Calculated properties

[r²SCAN+D3(BJ)] Nb₂Sn₃S₁₀ in C2/m, no. 12: volume = 22.4 Å³/atom
[r2SCAN] indium bismuthide (InBi) in P4/nmm, no. 129 (remark: doubtful: it relaxed to a cell whose proportions differ from the given one's by over 8%): volume = 31.5 Å³/atom; vs measured: volume = 29.88 Å³/atom (diffraction)
[r2SCAN] VSnS3Se in Ima2, +2% biaxial strain in the (001) plane: volume = 23.0 Å³/atom
[PBEsol] Co2FeAl4 in I4mm: volume = 12.8 Å³/atom
[vdW-DF2] H8TiN2F6 in P-3m1, at 1 GPa: volume = 8.5 Å³/atom; vs measured: H8TiN2F6 (P-3m1) at ambient pressure: volume = 8.39 Å³/atom (diffraction)
[rVV10] C₂₂H₁₅F₂O₆P in P1, no. 1: volume = 10.9 Å³/atom
[PET-OMAD-S (machine-learned potential)] HfWMn₄ in F-43m, no. 216, +4.5% uniaxial strain along [111]: volume = 12.9 Å³/atom
[r²SCAN+D3(BJ)] C₂Cl₁₆Si₆ in P-1, no. 2: volume = 24.4 Å³/atom